Computed values

formula & space group & case & method & remark & result & expt. \\
\hline
AlGaCu$_2$O$_4$ & No. 164 & -1% uniaxial strain along [11-20] & SevenNet-0 (machine-learned potential) & - & E$_{strained}$ − E$_{unstrained}$ 0.677 meV atom⁻¹; uniaxial stress (tension positive) -2.029 GPa & - \\
Ti$_3$MgSr$_4$O$_{10}$ & No. 139 & - & PBE & doubtful: it includes the strain energy of another functional's geometry & enthalpy of formation -2.86 eV per atom & - \\
zinc-blende InN & - & - & LDA & - & V/N 15.3 Å³ per atom & InN (P63mc): volume 15.39 Å³/atom (diffraction) \\
WS$_2$ & No. 194 & +1.2% biaxial strain in the (0001) plane & PBE+D3(BJ) & - & V/N 17.7 Å³ per atom & unstrained WS2 (P63/mmc): volume 17.68 Å³/atom (diffraction) \\
Pd$_2$FeMn & No. 47 & - & r2SCAN & - & density of states N(E) averaged over approximately E$_F$ ± 0.4 eV 0.511 states/eV per atom; maximum site-projected spin moment 3.960 μ_B & - \\
MgB$_2$ZrO$_6$ & No. 148 & -0.75% biaxial strain in the (0001) plane & PET-OMat-S (machine-learned potential) & - & V/N 10.1 Å³ per atom & - \\
SiGeN$_2$O & No. 4 & +2% biaxial strain in the (100) plane & HSE06@PBE & - & calculated E$_g$^dir 5.111 eV & - \\
ordered Mg$_{0.5}$Zn$_{0.5}$O & No. 156 & P3m1 order with 17% unlike pairs & PBE & - & V/N 12.3 Å³ per atom & - \\